PBE run on silicon (Si) (Ia-3, no. 206), (110) facet, H-terminated 7.1 Å slab finished: theoretical band gap = 1.1 eV; vs measured: bulk Si (Ia-3): band gap = 0.03 eV (far-infrared transmission)